scheelite-type sodium metaperiodate by PBE => high-frequency relative permittivity 3.08
rock-salt LiCl (Fm-3m) by rVV10 => elastic constant C33 61.2 GPa, elastic constant C44 26.1 GPa, elastic constant C66 26.1 GPa; vs lab value: C44 24.9 GPa (rock salt, single crystal)
β-iron disilicide by LDA => magnetic moment 0.00 μB/atom
thallium tetrathiophosphate (Pnma) by r2SCANh => calculated E_g^dir 2.99 eV; vs lab value: band gap 2.0 eV (from S K emission and absorption edges, error 0.2 eV, X-ray emission and absorption)
Ba3MgTa2O9 (P-3m1), on the r2SCAN structure by CAM-B3LYP => calculated energy band gap 8.07 eV
A15 V₃Ge (Pm3̄n) by revPBE => magnetic moment 0.00 μB/atom
PGO (P3) by AM05 => lattice parameter a 10.341 Å, c-axis lattice parameter 10.798 Å; vs lab value: a = 10.19, c = 10.624 Å (diffraction)
natalyite (NaVSi₂O₆) by r2SCAN+rVV10 => calculated E_g^dir 1.07 eV